Calculated properties

Formula, Symmetry, Case, Method, Result, measured
Si7Ge, "P-43m, #215", biaxially strained by +2.4% in the (001) plane, Tersoff (force field), energy difference ΔE with respect to the unstrained lattice 9.985 meV per atom; ⟨σ∥⟩ (tension positive) 3.235 GPa, -
nickel(II) sulfide, "Fm-3m, #225", "+4.5% strain along the [111] axis, no transverse cell relaxation", DFT (PBE), net magnetic moment μ 0.0 μB/atom, -
Au3PdSn4, "P2/m, #10", [100] axis strained uniaxially by +1%, DFT (PBE), a 5.756 Å; unit cell dimension b 4.304 Å; unit-cell parameter c 7.448 Å; mass density 10.55 g/cc; average distance from each atom to its closest neighbor 2.830 Å; shortest Au–neighbor distance in the first coordination shell 2.848 Å, -
Ir2GaSb, "P-6m2, #187", [11-20]–[1-100] shear strain: +4.5%, DFT (PBE), average distance from each atom to its closest neighbor 2.630 Å; shortest Sb–neighbor distance in the first coordination shell 2.672 Å; largest Sb–ligand distance in the first coordination shell 2.687 Å, -
Mg3ZnO4, "Pm-3m, #221", -, GW (G₀W₀@PBE), calculated E_gap 4.2 eV, -
CoNi2Cu, "C2/m, #12", biaxially strained by -1% in the (001) plane, DFT-LDA, calculated E_gap 0.0 eV, -
beta-silver orthovanadate, -, external pressure of 4 GPa, DFT (PBE), atomic volume 15 Å³ per atom, "Ag3VO4 (C2/c) at ambient pressure: volume 14.58 Å³/atom (100 K, diffraction)"
Ti5C2N3, "R-3m, #166", biaxially strained by -3% in the (0001) plane, DFT-LDA, atomic volume 9 Å³ per atom, -
1T-hafnium disulfide, "P-3m1, #164", biaxially strained by -2.4% in the (0001) plane, PBE+D3(BJ), a 3.512 Å; unit-cell parameter c 5.803 Å; mass density 6.500 g/cc; average distance from each atom to its closest neighbor 2.518 Å; shortest Hf–neighbor distance in the first coordination shell 2.518 Å; largest Hf–ligand distance in the first coordination shell 2.518 Å, "unstrained HfS2 (CdI2 type, P-3m1): a = 3.635 Å; unstrained HfS2 (P-3m1): density 6.03 g/cm³"
L10 PdZn, -, [001] axis strained uniaxially by +0.8%, rVV10, electronic density of states near the Fermi level (within about 0.2 eV) 0.223 states/eV per atom; average vF 11.12 10⁵ m/s; energy difference ΔE with respect to the unstrained lattice 0.177 meV per atom; uniaxial stress (tension positive) 0.562 GPa, -
Hg5Se2Te3, "R3m, #160", -, Stillinger-Weber (force field), minimum optical phonon frequency ω_min at the Γ point (imaginary modes negative) 22.40 cm^-1, -
BaSrZr2O6, "Amm2, #38", -, SevenNet-0 (machine-learned potential), minimum optical phonon frequency ω_min at the Γ point (imaginary modes negative) -32.56 cm^-1, -